In experiments on unstrained C6Li (P6/mmm), the highest zone-centre phonon is 1595 cm⁻¹ (Raman).
Task: estimate the GFN1-xTB (tight binding) result for fully lithiated graphite (C6Li) ((0001)-plane biaxial strain: +3%) (remark: without LO-TO splitting).
Answer: top zone-centre optical mode 1188 cm⁻¹